DFT results

formula & symmetry & case & experimental value & theory & remark & result \\
\hline
rhombohedral Li$_{2}$IrMoO$_{6}$ & No. 146 & - & - & PET-OMat-S (machine-learned potential) & - & elastic stiffness coefficient c$_{44}$ 128.2 GPa \\
orthorhombic GeSi$_{3}$O$_{8}$ & No. 47 & -1% uniaxial strain along [001] & - & rigid-ion Morse (force field) & - & cell volume per atom 8.6 Å³ per atom \\
hexagonal CoPd$_{3}$ & No. 194 & at 4 GPa & CoPd3 (phase not stated) at ambient pressure: ordered moment 2 μB (for Co, neutron diffraction) & WC & - & electronic density of states near the Fermi level (within about 0.2 eV) 1.338 states/eV per atom; spin polarization near the Fermi level -72.28 %; largest atomic spin magnetic moment 2.091 μ_B \\
rhombohedral CuAlSSe & No. 160 & - & - & GGA-PBE & - & cell volume per atom 21.0 Å³ per atom \\
rhombohedral FeNiO$_{3}$ & No. 148 & +1% biaxial strain in the (10-10) plane & - & PET-OMat-S (machine-learned potential) & - & E$_{strained}$ − E$_{unstrained}$ 1.494 meV atom⁻¹; mean in-plane stress (negative in compression) 2.284 GPa \\
tetragonal SrNi$_{2}$As$_{2}$ & No. 139 & +3% biaxial strain in the (001) plane, other dimensions held & - & RPBE & - & min. optical phonon freq. at Γ (imag. as negative) 46.77 cm^-1 \\
tetragonal CdZnTe$_{2}$ & No. 115 & -1.6% uniaxial strain along [001] & - & GGA-PBE & - & strain averaged over the two transverse directions 0.609 % \\
monoclinic NiRuCl$_{6}$ & No. 5 & - & - & PBE+D3(BJ) & - & magnetic moment per atom 0.00 μB per atom \\
orthorhombic FeAsI & No. 31 & - & - & GGA-PBE & - & m$_{e}$* 1.52 m_0 \\
tetragonal NbWMo$_{2}$Si$_{8}$ & No. 119 & - & - & AM05 & - & E$_{form}$ -0.61 eV per atom \\
cubic zinc thiochromite & No. 227 & on the lattice of CdCr2S4 & - & r2SCAN+rVV10 & - & m$_{h}$* (harmonic average over directions) 4.126 m_0; largest atomic spin magnetic moment 2.844 μ_B \\
Mg5S4Te & I-4m2 & - & - & GGA-PBE & - & m$_{e}$* 0.26 m_0 \\
trigonal Ga$_{2}$NP & No. 156 & - & - & GGA-PBE & without LO-TO splitting & highest optical phonon frequency at Γ 544 cm^-1 \\
rhombohedral ScInN$_{2}$ & No. 166 & at 2 GPa & - & GGA-PBE & - & min. optical phonon freq. at Γ (imag. as negative) 128.5 cm^-1; ε$_{∞}$ (isotropic average) 9.165; long-wavelength refractive index n$_{∞}$ averaged over polarisation directions 3.027; optical birefringence (extraordinary minus ordinary) -0.070 \\
OsIrS4 & P2/m & at 0.5 GPa & - & rVV10 & - & cell volume per atom 18.2 Å³ per atom \\
Fe2Si & P63/mmc & on the lattice of Fe2Ge & - & BLYP & - & magnetic moment per atom 1.13 μB per atom \\
hexagonal MgZn$_{2}$O$_{3}$ & No. 186 & - & MgZn2O3 (alloy, P63mc): band gap 3.99 eV (film, optical transmission) & HSE06@PBE & - & calculated energy band gap 3.18 eV \\
tetragonal niobium phosphide & No. 109 & +3% uniaxial strain along [001] & - & GGA-PBE & - & cell volume per atom 16.2 Å³ per atom \\
Ti2Mo2VN5 & I4mm & - & - & RPBE & - & electronic density of states near the Fermi level (within about 0.2 eV) 0.492 states/eV per atom \\
monoclinic PbZn$_{2}$SeTe$_{2}$ & No. 8 & - & - & optB86b-vdW+U & - & calculated E$_{g}$^dir 0.945 eV \\
orthorhombic SrAl$_{2}$Se$_{4}$ & No. 66 & - & - & r²SCAN & - & calculated E$_{g}$^dir 3.755 eV \\
NiAg2Hg & C2/m & - & - & MACE-MPA-0 (machine-learned potential) & without LO-TO splitting & highest optical phonon frequency at Γ 172 cm^-1 \\
L12 TaIr3 & Pm-3m & +2.25% biaxial strain in the (001) plane & - & WC & - & electronic density of states near the Fermi level (within about 0.2 eV) 0.399 states/eV per atom; average electron speed at the Fermi level 5.806 10⁵ m/s \\
zinc-blende InSb & F-43m & -1% uniaxial strain along [111] & unstrained InSb (F-43m): volume 33.98 Å³/atom (diffraction) & PBE+D3 & - & cell volume per atom 35.8 Å³ per atom \\
orthorhombic Ag$_{5}$CuSn$_{2}$ & No. 25 & -2.4% uniaxial strain along [100] & - & GGA-PBE & - & cell volume per atom 18.6 Å³ per atom \\
cubic MgZnIr$_{4}$O$_{8}$ & No. 216 & - & - & PBEsol+U & - & calculated E$_{g}$^dir 0.814 eV \\
cubic perovskite CaMoO3 & Pm-3m & at 6 GPa & CaMoO3 (Pnma) at ambient pressure: volume 11.84 Å³/atom (diffraction) & PET-OMAD-S (machine-learned potential) & - & cell volume per atom 11.7 Å³ per atom \\
monoclinic NbMo$_{3}$C$_{2}$N$_{2}$ & No. 6 & -2.4% biaxial strain in the (010) plane & - & r²SCAN & - & distance from niobium to the furthest atom in its first coordination sphere 2.210 angstrom; perpendicular strain ε$_{⊥}$ along the (010) normal 1.825 % \\
tetragonal GaAl$_{2}$P$_{3}$ & No. 119 & -2% biaxial strain in the (100) plane & - & PBE0@PBE & - & calculated energy band gap 2.61 eV \\
tetragonal silver orthovanadate & No. 121 & at 4 GPa & Ag3VO4 (C2/c) at ambient pressure: volume 14.58 Å³/atom (100 K, diffraction) & GGA-PBE & - & cell volume per atom 15.0 Å³ per atom \\
α-ditungsten carbide & No. 164 & - & - & PET-OMAD-S (machine-learned potential) & - & cell volume per atom 12.4 Å³ per atom \\
cubic B$_{4}$Sb$_{3}$P & No. 215 & - & - & HSE03 & - & calculated E$_{g}$^dir 1.255 eV \\